{"formula": "YInS2", "sg": "R-3m", "xc": "DFT (r2SCAN)", "density [g/cm³]": 4.318, "mean distance to the nearest neighbour [Å]": 2.865, "lattice constant a [Å]": 3.984, "lattice constant c [Å]": 22.48, "mean distance from the S site to its 6 nearest neighbours [Å]": 2.980}
{"formula": "LiLaPtSn", "sg": "F-43m", "xc": "AM05", "remark": "doubtful", "electron effective mass [electron masses]": 0.52}
{"formula": "HfO6Si2", "sg": "Cm", "xc": "MACE-MPA-0 (machine-learned potential)", "lowest optical phonon at the zone centre (negative if imaginary) [cm⁻¹]": 146.4}
{"formula": "C4TaTi4V3", "sg": "R3m", "xc": "PET-OMAD-S (machine-learned potential)", "remark": "without LO-TO splitting", "highest zone-center phonon [cm⁻¹]": 726}
{"formula": "AlCdSbSe", "sg": "R3m", "xc": "DFT (r2SCAN)", "density [g/cm³]": 4.860, "mean distance to the nearest neighbour [Å]": 2.555, "lattice constant a [Å]": 4.353, "lattice constant c [Å]": 21.25, "mean distance from the Sb site to its 4 nearest neighbours [Å]": 2.688}
{"formula": "AlLuO6Sc2", "sg": "R-3", "xc": "PET-OMat-S (machine-learned potential)", "volume [Å³ per atom]": 11.7}
{"formula": "Al2ScSn", "sg": "P4/mmm", "xc": "SOGGA", "bulk modulus [GPa]": 81}
{"formula": "AgCu4Ti", "sg": "F-43m", "xc": "EAM (force field)", "longitudinal speed of sound in a polycrystal [km/s]": 4.639, "transverse speed of sound in a polycrystal [km/s]": 2.395, "elastic Debye temperature [K]": 332.3}
{"formula": "Hf2SSe5Zr", "sg": "P3m1", "case": "at 1.5 gigapascals", "xc": "r2SCAN+rVV10", "remark": "without LO-TO splitting", "highest zone-center phonon [cm⁻¹]": 326}
{"formula": "BaCdAgGe2", "sg": "I-4m2", "xc": "DFT (PBEsol)", "elastic constant C33 [GPa]": 94.22, "elastic constant C44 [GPa]": 46.34, "Drude plasma energy (mean over directions) [eV]": 4.388, "Drude plasma energy (in the basal plane) [eV]": 4.377, "Drude plasma energy (along c) [eV]": 4.409, "resistivity times mean free path, ρλ (mean over directions) [10⁻¹⁶ Ω m²]": 20.20}
{"formula": "SrZrTeO6", "sg": "P312", "xc": "DFT (r2SCAN)", "lattice constant a [Å]": 5.413, "lattice constant c [Å]": 5.275, "density [g/cm³]": 4.992, "mean distance to the nearest neighbour [Å]": 2.022}
{"formula": "AlLiO4Si", "sg": "I-4", "xc": "DFT (PBEsol)", "volume [Å³ per atom]": 11.6, "measured": "AlLiO4Si (Pna21): volume 11.54 Å³/atom (diffraction)"}